{"compound": "BiTeCl", "space_group": "P6₃mc", "method": "PBE0", "calculated band gap [eV]": 2.66, "lab value": "band gap 0.7 eV (polar hexagonal layered, optical spectroscopy)"}
{"compound": "tetragonal MgH₂", "system": "based on the r2SCAN crystal structure", "method": "G0W0 from HSE06", "calculated band gap [eV]": 6.54}
{"compound": "wurtzite MgTe", "space_group": "P6₃mc", "system": "lattice parameters and atomic positions from r2SCAN+rVV10", "method": "QSGW with the vertex", "calculated band gap [eV]": 4.13, "lab value": "band gap 3.49 eV (β, wurtzite, direct)"}
{"compound": "Cs₂HgSe₂", "space_group": "Pbam", "system": "lattice parameters and atomic positions from r2SCAN+rVV10", "method": "HISS", "calculated band gap [eV]": 3.20, "lab value": "optical gap 3.0 eV (at an unstated temperature, by diffuse reflectance, on a powder)"}
{"compound": "CsYTe₃O₈", "space_group": "R3̄", "system": "based on the r2SCAN crystal structure", "method": "QSGW", "calculated band gap [eV]": 6.39}
{"compound": "α-CoI₂", "method": "HSE06+D3", "remark": "D3 may have made this false", "calculated band gap [eV]": 2.65}
{"compound": "Na₂CdGe₂S₆", "space_group": "Cc", "method": "HSE06+D3", "calculated band gap [eV]": 3.49}
{"compound": "RbTbSe₂", "space_group": "R3̄m", "method": "HSEsol", "remark": "4f levels left out", "calculated band gap [eV]": 2.59}
{"compound": "rock-salt CaSe", "space_group": "Fm-3m", "system": "on the r2SCAN+rVV10 structure", "method": "G0W0 from r²SCAN", "calculated band gap [eV]": 4.00, "lab value": "band gap 3.85 eV (NaCl structure, 2 K, indirect, X-Gamma)"}
{"compound": "beta-GeS₂", "space_group": "P2₁/c", "system": "lattice parameters and atomic positions from r2SCAN+rVV10", "method": "PBE0", "remark": "it relaxed far from the starting structure", "calculated band gap [eV]": 4.19, "lab value": "GeS2 (phase not stated): band gap 3.4 eV"}
{"compound": "tetragonal scheelite BiVO₄", "space_group": "I4₁/a", "method": "HSE06+D3", "calculated band gap [eV]": 3.31}
{"compound": "bertrandite Be₄Si₂O₇(OH)₂", "method": "r²SCAN0", "calculated band gap [eV]": 9.05}